formula, symmetry, system, theory, remark, result, measured
Ni2B, P63/mmc, -, PBEsol, -, average volume per atom 9.0 A^3/atom, Ni2B (I4/mcm): volume = 8.82 Å³/atom (diffraction)
AgInGa5, P4/mmm, -, HSEsol+SOC, -, average volume per atom 19.5 A^3/atom, -
Pt₂Hf₂S₃Se₅, "Pm, no. 6", -, r2SCAN+rVV10, -, ΔEf -1.05 eV/atom, -
RhKCs₂F₆, "Fm-3m, no. 225", -, PET-MAD-S 1.6 (machine-learned potential), -, ΔEf -2.69 eV/atom, -
ZnIn2SnP4, Amm2, -, SCAN, doubtful: it includes the strain energy of another functional's geometry, energy relative to the I-42m ordering 27.75 meV atom⁻¹, -
Mn2GeBr6, P-31m, P-31m order with 67% unlike pairs, HSE06, -, maximum local spin moment 4.561 Bohr magnetons, -
Zn₃Hg₂PbSe₆, "Pmm2, no. 25", -, GLLB-SC, -, electron effective mass 0.13 m_e, -
Al₆Cu₂CoIr, "P3m1, no. 156", -, HSE06, -, electronic density of states near the Fermi level (within about 0.2 eV) 0.188 states/eV per atom, -
Al₅Sc₄Mg, "P4/mmm, no. 123", -1.5% biaxial strain in the (001) plane, PET-MAD-S 1.6 (machine-learned potential), -, average volume per atom 19.2 A^3/atom, -
Nb₂Sr₂O₇, "Cmc2₁, no. 36", -1.6% uniaxial strain along [001], HSE06, -, calculated direct band gap 4.227 eV, "unstrained Nb2Sr2O7 (layered perovskite, Cmc21): band gap = 3.9 eV"
AlCd₃Pt₄, "I4/mmm, no. 139", -, PBEsol, -, average volume per atom 16.1 A^3/atom, -
Ga₂In₅PSb₆, "R3m, no. 160", "+2% biaxial strain in the (0001) plane, other dimensions held", r²SCAN, -, ⟨dNN⟩ 2.731 angstrom; shortest bond length from In to its first coordination sphere 2.734 angstrom; longest center-to-vertex distance in the In coordination polyhedron 2.868 angstrom, -
AlSc₄CuTe₈, "P-42m, no. 111", -, PET-OMat-S (machine-learned potential), -, ΔEf -0.74 eV/atom, -
Cd₂Cu₂SSe₃, "Cmmm, no. 65", -, PBEsol, -, average volume per atom 18.9 A^3/atom, -
WN₂, "R-3m, no. 166", -, PET-OMat-S (machine-learned potential), -, C11 340.2 GPa; C12 281.5 GPa; C13 312.0 GPa; C33 345.1 GPa; C44 103.8 GPa, -
Ni₇W, "I4/mmm, no. 139", -, r²SCAN, -, electronic density of states near the Fermi level (within about 0.2 eV) 0.982 states/eV per atom, -